Within PET-MAD-S 1.6 (machine-learned potential), tetragonal Pt<sub>2</sub>W in #139 is found to have an average volume per atom of 15.5 A^3/atom.
Within DFT (LDA), monoclinic PbIn<sub>2</sub>GeI<sub>4</sub>Br<sub>2</sub> in #8 is found to have an average volume per atom of 34.8 A^3/atom.
α-cristobalite SiO2 in P41212 (+3% uniaxial strain along [001]) was studied in PET-OMat-S (machine-learned potential), where its average volume per atom equals 15.9 A^3/atom. As measured, unstrained SiO2 (P41212) has a volume of 14.40 Å³/atom (338 K, diffraction).
Within optB88-vdW, hexagonal Pt<sub>6</sub>TiSi<sub>4</sub> in #187 is found to have an average volume per atom of 15.5 A^3/atom.